{"formula": "MoHfN2", "sg": "P3m1", "case": "-1.6% biaxial strain in the (0001) plane", "xc": "MACE-MPA-0 (machine-learned potential)", "mean atomic volume [Å³ per atom]": 11.0}
{"formula": "Ni2FeBe", "sg": "P4/mmm", "case": "+2.25% biaxial strain in the (001) plane", "xc": "PBE", "magnetic moment per atom [Bohr magnetons per atom]": 0.82}
{"formula": "CdMnS2", "sg": "Cm", "case": "+2.4% uniaxial strain along [100]", "xc": "LDA", "magnetic moment per atom [Bohr magnetons per atom]": 0.00}
{"formula": "GaInSc3N5", "sg": "I4mm", "case": "+0.5% uniaxial strain along [001]", "xc": "SevenNet-0 (machine-learned potential)", "mean atomic volume [Å³ per atom]": 11.5}
{"formula": "SnZrSe4", "case": "two-dimensional structure, +0.75% biaxial strain in its plane", "xc": "PBEsol", "strain-induced change in total energy [meV atom⁻¹]": 1.086, "average in-plane stress (tensile positive) [N/m]": 0.542}
{"formula": "InMo4V2O17", "sg": "P-3m1", "xc": "PBE+U", "cell parameter a [Å]": 5.520, "c lattice constant [Å]": 14.25}
{"formula": "CaF2-type cobalt disilicide", "xc": "PBEsol", "ΔEf [eV per atom]": -0.58, "observed": "formation enthalpy -102.9 kJ/mol, or -0.3555 eV/atom"}
{"formula": "SiC7", "sg": "P-43m", "case": "+2.4% biaxial strain in the (001) plane", "xc": "GW (G₀W₀@PBE)", "calculated minimum direct band gap [eV]": 3.432}
{"formula": "gallium(III) antimonide-I", "xc": "PBE+D3", "remark": "without LO-TO splitting", "highest phonon wavenumber at q = 0 (without LO–TO splitting) [cm^-1]": 222, "observed": "highest zone-centre phonon 225.6 cm⁻¹ (zinc blende, Raman scattering)"}
{"formula": "beta-trisilicon tetranitride", "case": "+3% shear strain between [1-100] and [11-20]", "xc": "PET-OMat-S (machine-learned potential)", "strain-induced change in total energy [meV atom⁻¹]": 3.345, "stress in shear [GPa]": 3.359}
{"formula": "ReCl6", "sg": "R-3", "case": "-3% uniaxial strain along [0001], other dimensions held", "xc": "r²SCAN+rVV10", "mean nearest-neighbour (NN) spacing [Å]": 2.281, "shortest Cl nearest-neighbour distance [Å]": 2.281, "longest Cl bond length in the first coordination shell [Å]": 2.281}
{"formula": "fluorite-type magnesium difluoride", "xc": "PBE0", "calculated minimum direct band gap [eV]": 10.17, "observed": "MgF2 (P42/mnm): band gap 12.4 eV (reflectance)"}
{"formula": "TlI-type thallium monochloride", "xc": "PET-OMAD-S (machine-learned potential)", "Hill-averaged shear modulus GH [GPa]": 5.50, "E_VRH [GPa]": 15.08, "energy relative to the rock-salt phase [meV atom⁻¹]": -2.64, "Poisson's ratio (Voigt–Reuss–Hill average)": 0.370, "longitudinal wave velocity of the polycrystalline aggregate [km s⁻¹]": 1.974, "transverse sound velocity vt of the polycrystalline aggregate [km s⁻¹]": 0.897, "observed": "TlCl (CsCl type, Pm-3m): longitudinal speed of sound 2.271 km/s (298 K, Hill average from single-crystal constants, ultrasonic pulse), transverse speed of sound 1.147 km/s (300 K, Hill average from single-crystal constants, ultrasonic pulse); TlCl (Pm-3m): shear modulus 9.3 GPa, Young's modulus 24 GPa, Poisson's ratio 0.33"}
{"formula": "Si2CO2", "sg": "I-4m2", "xc": "MACE-MPA-0+D3(BJ) (machine-learned potential)", "remark": "doubtful: it relaxed to a cell whose proportions differ from the given one's by over 8%", "C44 [GPa]": 6.14, "Poisson's ratio (Voigt–Reuss–Hill average)": 0.299}
{"formula": "chalcopyrite BeGeP2", "case": "-3% uniaxial strain along [001]", "xc": "PET-OMat-S (machine-learned potential)", "remark": "without LO-TO splitting", "highest phonon wavenumber at q = 0 (without LO–TO splitting) [cm^-1]": 606}
{"formula": "NbTaLi2O6", "sg": "R3", "case": "at 1.5 GPa", "xc": "HSE06@PBE", "calculated minimum direct band gap [eV]": 5.545}
{"formula": "MgZnSn2O6", "sg": "R3", "xc": "MACE-MPA-0+D3(BJ) (machine-learned potential)", "bulk elastic modulus [GPa]": 159}
{"formula": "dicobalt silicide", "sg": "P6_3/mmc", "xc": "GFN1-xTB (tight binding)", "mean atomic volume [Å³ per atom]": 10.9, "observed": "Co2Si (Pnma): volume 10.89 Å³/atom (diffraction)"}
{"formula": "Hg3S2Te", "sg": "I-4m2", "xc": "HSE03", "calculated energy band gap [eV]": 0.00}
{"formula": "K2AgFeF6", "sg": "Fm-3m", "case": "+2% uniaxial strain along [111]", "xc": "LDA+U", "remark": "not the ground state; doubtful", "orientationally averaged effective hole mass (harmonic average) [m0]": 1.422}
{"formula": "B2NP", "sg": "P-6m2", "xc": "PBE+D3(BJ)", "remark": "without LO-TO splitting", "highest phonon wavenumber at q = 0 (without LO–TO splitting) [cm^-1]": 1357}
{"formula": "MnOsO4", "sg": "Cmmm", "xc": "RPBE", "remark": "doubtful: it relaxed to a cell whose proportions differ from the given one's by over 8%", "mean atomic volume [Å³ per atom]": 10.7}
{"formula": "Li4BaSe2I2", "sg": "P4/mmm", "xc": "GW (G₀W₀@PBE)", "calculated energy band gap [eV]": 3.05}
{"formula": "MoWTaN3", "sg": "P-6m2", "xc": "PBEsol", "theoretical density [g cm⁻³]": 13.63, "mean nearest-neighbour (NN) spacing [Å]": 2.175, "cell parameter a [Å]": 2.876, "c lattice constant [Å]": 17.10, "average distance from the N site to its 6 nearest neighbors [Å]": 2.188}
{"formula": "MoW2NbSe8", "sg": "Pmm2", "case": "-1.5% biaxial strain in the (010) plane", "xc": "GFN1-xTB (tight binding)", "mean atomic volume [Å³ per atom]": 18.2}
{"formula": "Bi2OSI2", "sg": "P-4m2", "xc": "PBE+D3(BJ)", "lowest optical phonon frequency at Γ (imaginary shown as negative) [cm^-1]": -85.45}
{"formula": "VWO4", "sg": "Cmmm", "xc": "AM05", "remark": "doubtful: it includes the strain energy of another functional's geometry", "ΔEf [eV per atom]": -2.10}
{"formula": "Ge5Si7", "sg": "Cm", "case": "+1% biaxial strain in the (001) plane", "xc": "PBEsol", "orientationally averaged effective hole mass (harmonic average) [m0]": 0.162}
{"formula": "Cr2F3Cl3", "case": "two-dimensional structure, +2.4% uniaxial strain in its plane, at right angles to a shortest lattice vector", "xc": "PBE", "remark": "doubtful", "conduction band minimum below the vacuum level [eV]": 4.65}
{"formula": "Ga4TeSeS2", "sg": "P3m1", "xc": "LDA", "orientationally averaged effective hole mass (harmonic average) [m0]": 0.237}
{"formula": "zinc-blende AlAs", "sg": "F-43m", "case": "-1% biaxial strain in the (001) plane", "xc": "PBE", "lowest optical phonon frequency at Γ (imaginary shown as negative) [cm^-1]": 350.1}
{"formula": "B2 FeCo", "sg": "Pm-3m", "xc": "r²SCAN+rVV10", "D(E) averaged from about 0.2 eV below to about 0.2 eV above EF [states/eV per atom]": 0.326, "mean magnitude of the group velocity on the Fermi surface [10⁵ m/s]": 6.931, "spin polarization around the Fermi energy [%]": -20.53, "Hill-averaged shear modulus GH [GPa]": 117.7, "E_VRH [GPa]": 296.1, "C11 [GPa]": 311.0}